Formula & Space group & System & Method & Remark & Result & experiment \\
\hline
cubic Li2IrGa & F-43m & Hg(Ga), sublattice concentration 1/8 & r2SCAN+rVV10 & - & average DOS within approximately ±0.4 eV of the Fermi level 0.274 states/eV per atom & - \\
monoclinic In2GaSe2S & Cm & - & DFT (LDA) & doubtful: it includes the strain energy of another functional's geometry & ΔH_f -0.51 eV atom⁻¹ & - \\
monoclinic BiSbTe3 & C2/m & - & rev-vdW-DF2 & doubtful: it includes the strain energy of another functional's geometry & ΔH_f -0.17 eV atom⁻¹ & - \\
zinc blende SiGe(110) & F-43m & 9.9 Å film with H-terminated surfaces & DFT-PBE & - & distance between the slab's top and bottom atomic planes, not counting H 7.867 angstrom; minimum interatomic distance excluding H atoms 2.410 angstrom & - \\
β-BaZn2As2 & I4/mmm & - & DFT-PBEsol & - & cell length a 4.082 angstrom; unit-cell edge length c 13.33 angstrom; ρ 6.252 g/cc; average nearest-neighbor distance 2.723 angstrom; shortest interatomic distance d_min 2.554 angstrom & a = 4.12, c = 13.578 Å (powder, XRD) \\
hexagonal Ta2AsP & P-6m2 & - & DFT-PBE & - & average DOS within approximately ±0.2 eV of the Fermi level 0.157 states/eV per atom; average Fermi velocity 3.228 10⁵ m/s & - \\
tetragonal Cd3SSe2(100) & I-4m2 & film 6.5 angstroms in thickness & DFT-PBE & - & electron affinity χ 4.21 eV & - \\
trigonal Au2Cu & P-3m1 & - & SevenNet-0 (machine-learned potential) & - & cell volume per atom 16.4 Å^3/atom & - \\